Computed values

Task: estimate the r²SCAN result for InLa2N3 (space group C2/c, No. 15).
Answer: mean atomic volume 17 Å3/atom

Q: What does r2SCAN+rVV10 give for AlCl4Hg2Sb (space group Pbcn, No. 60)?
A: The mean atomic volume is 29 Å3/atom.
In the lab, it shows a volume of 28.80 Å³/atom (293 K, diffraction).

Q: What does r²SCAN give for IrLaPt (space group Imma, No. 74)?
A: The mean atomic volume is 23 Å3/atom.

Task: estimate the r2SCAN+U result for B2BaCrO6 (space group P-1, No. 2).
Answer: mean atomic volume 12 Å3/atom

Q: What does r²SCAN give for AuRu4Zr5 (space group P4/mmm, No. 123)?
A: The mean atomic volume is 18 Å3/atom.

Task: estimate the r2SCAN+U result for K2O5V2 (space group C2/m, No. 12).
Answer: mean atomic volume 15 Å3/atom

Task: estimate the r2SCAN+rVV10 result for Cl5GeY (space group C2/c, No. 15).
Answer: mean atomic volume 28 Å3/atom

Q: What does r2SCAN+U give for F8Li2Pu (space group I4/mmm, No. 139)?
A: The mean atomic volume is 12 Å3/atom.

Task: estimate the r²SCAN result for BMg2Pt4 (space group Cmmm, No. 65).
Answer: mean atomic volume 15 Å3/atom

Q: What does r²SCAN give for Au2LaZn4 (space group Cmmm, No. 65)?
A: The mean atomic volume is 19 Å3/atom.

Task: estimate the r²SCAN result for Ti4VZn5 (space group Pmmm, No. 47).
Answer: mean atomic volume 15 Å3/atom

Task: estimate the r²SCAN result for NNbTi4 (space group C2/c, No. 15).
Answer: mean atomic volume 15 Å3/atom

Q: What does r²SCAN give for Cu2Pd3Sr (space group P6/mmm, No. 191)?
A: The mean atomic volume is 17 Å3/atom.

Q: What does r2SCAN+rVV10 give for C14H14N2O (space group P-1, No. 2)?
A: The mean atomic volume is 9 Å3/atom.

Task: estimate the r2SCAN+rVV10 result for Rb2ZnSbH (space group P21/m).
Answer: mean atomic volume 31 Å3/atom

Q: What does r²SCAN give for ordered Mg0.5Zn0.5 (space group Pnma, No. 62)?
A: The mean atomic volume is 18 Å3/atom.

Q: What does r2SCAN+rVV10 give for Cl8PbTcTl2 (space group P-1, No. 2)?
A: The mean atomic volume is 28 Å3/atom.

Q: What does r²SCAN give for Cu6InGe (space group P-6m2)?
A: The mean atomic volume is 13 Å3/atom.

Task: estimate the r²SCAN result for Ag6CaSr5 (space group Immm, No. 71).
Answer: mean atomic volume 29 Å3/atom

Task: estimate the r²SCAN result for Au2Co4Si7 (space group C2/m, No. 12).
Answer: mean atomic volume 14 Å3/atom

Task: estimate the r²SCAN result for Sr8GaAl2 (space group C2/m).
Answer: mean atomic volume 39 Å3/atom

Task: estimate the r²SCAN result for CsO8P2Pa (space group P-3, No. 147).
Answer: mean atomic volume 19 Å3/atom

Task: estimate the r²SCAN result for MnNiP2Sr (space group I-4m2, No. 119).
Answer: mean atomic volume 18 Å3/atom

Q: What does r²SCAN give for Li2MgO8W2 (space group P-1, No. 2)?
A: The mean atomic volume is 10 Å3/atom.